{"formula": "orthorhombic ordered Cd0.5Hg0.5O", "sg": "Pmma, orthorhombic", "case": "m/n superlattice, m = 1, n = 1", "xc": "r2SCAN+D4", "density of states within about 0.4 eV of the Fermi level [states/eV per atom]": 0.150}
{"formula": "BaSbO3", "sg": "C2/m", "xc": "HSE06 hybrid DFT", "mean distance from Sb to its 6 nearest neighbours [Å]": 2.123}
{"formula": "monoclinic AgLaPdPtAl2", "sg": "P2/c, monoclinic", "case": "m/n superlattice, m = 2, n = 2", "xc": "r2SCAN meta-GGA", "density of states within about 0.4 eV of the Fermi level [states/eV per atom]": 0.485}
{"formula": "monoclinic intermetallic Ir4In3Pb3", "sg": "P2/c, monoclinic", "case": "m/n superlattice, m = 2, n = 2", "xc": "PET-OMAD-S (machine-learned potential)", "shear modulus (Hill average) [GPa]": 34.83, "Young's modulus (Hill average) [GPa]": 95.51, "Poisson's ratio (Hill average)": 0.371, "longitudinal speed of sound in a polycrystal [km/s]": 3.475, "transverse speed of sound in a polycrystal [km/s]": 1.573, "elastic Debye temperature [K]": 193.0}
{"formula": "Sn3Pb3SeSTe4", "sg": "P1", "case": "2 + 2 superlattice", "xc": "PET-OMat-S (machine-learned potential)", "volume [Å³ per atom]": 32.4}
{"formula": "orthorhombic Cr2NiB2 (chromium nickel boride)", "sg": "Immm, orthorhombic", "xc": "r2SCAN-L", "remark": "doubtful: it includes the strain energy of another functional's geometry", "formation energy [eV per atom]": -0.31}
{"formula": "Ca2ZrSiO6", "sg": "P4/mmm", "case": "2 + 2 superlattice", "xc": "DFT (PBEsol)", "volume [Å³ per atom]": 11.6}
{"formula": "orthorhombic Ce2IrPtSi2 (cerium iridium platinum silicide)", "sg": "Imm2, orthorhombic", "case": "m/n superlattice, m = 1, n = 1", "xc": "TM", "formation energy [eV per atom]": -0.99}
{"formula": "tetragonal Na2SrCaSb2 (sodium strontium calcium antimonide)", "sg": "P-4m2, tetragonal", "case": "m/n superlattice, m = 4, n = 4", "xc": "r2SCAN meta-GGA", "hole mass (harmonic mean over directions) [m_e]": 3.767}
{"formula": "orthorhombic Ba2TaNbO6 (barium tantalum niobium oxide)", "sg": "Pmma, orthorhombic", "case": "m/n superlattice, m = 2, n = 2", "xc": "DFT (PBEsol)", "formation energy [eV per atom]": -2.99}
{"formula": "Cd2SeS", "sg": "P3m1", "case": "1 + 1 superlattice", "xc": "DFT (PBEsol)", "volume [Å³ per atom]": 26.5}
{"formula": "rock-salt YN", "xc": "DFT (PBEsol)", "formation energy [eV per atom]": -1.89, "lab value": "formation enthalpy -301 kJ/mol (298 K)"}
{"formula": "cubic Y3HfO (yttrium hafnium oxide)", "sg": "Pm-3m, cubic", "xc": "HSE06 hybrid DFT", "density of states within about 0.4 eV of the Fermi level [states/eV per atom]": 0.911}
{"formula": "In3P2As", "sg": "I-4m2", "xc": "HSE06 hybrid DFT", "computed band gap [eV]": 1.04}
{"formula": "orthorhombic intermetallic Au2Cu", "sg": "Cmcm, orthorhombic", "xc": "mBEEF", "density of states within about 0.4 eV of the Fermi level [states/eV per atom]": 0.270}
{"formula": "BaSrAu2Si2", "sg": "P-6m2", "case": "3 + 3 superlattice", "xc": "r2SCAN meta-GGA", "density of states within about 0.4 eV of the Fermi level [states/eV per atom]": 0.556}
{"formula": "trigonal CoNiIr4Si4 (cobalt nickel iridium silicide)", "sg": "P-3m1, trigonal", "case": "m/n superlattice, m = 1, n = 1", "xc": "MACE-MPA-0 (machine-learned potential)", "bulk modulus [GPa]": 206}
{"formula": "orthorhombic intermetallic La2MnRh2", "sg": "Immm, orthorhombic", "xc": "r2SCAN meta-GGA", "net magnetic moment [μB per atom]": 0.81}
{"formula": "orthorhombic intermetallic Mo2CoCu", "sg": "Pmm2, orthorhombic", "xc": "r2SCAN+rVV10", "formation energy [eV per atom]": 0.22}
{"formula": "orthorhombic intermetallic Ba2Au2In", "sg": "Immm, orthorhombic", "xc": "PET-MAD-S 1.6 (machine-learned potential)", "bulk modulus [GPa]": 39}
{"formula": "body-centered cubic Ag", "xc": "HSE06 hybrid DFT", "volume [Å³ per atom]": 18.0, "lab value": "Ag (Fm-3m): volume 16.87 Å³/atom (diffraction)"}
{"formula": "orthorhombic Pb2CdS3 (lead cadmium sulfide)", "sg": "Immm, orthorhombic", "xc": "PET-OMAD-S (machine-learned potential)", "bulk modulus [GPa]": 57}
{"formula": "LiCu2Pd2In", "sg": "Imm2", "case": "1 + 1 superlattice", "xc": "vdW-DF", "computed band gap [eV]": 0.00}
{"formula": "orthorhombic intermetallic Ba2Ca2Mg3Cd", "sg": "Fmmm, orthorhombic", "case": "m/n superlattice, m = 1, n = 1", "xc": "mBEEF", "density of states within about 0.4 eV of the Fermi level [states/eV per atom]": 0.823}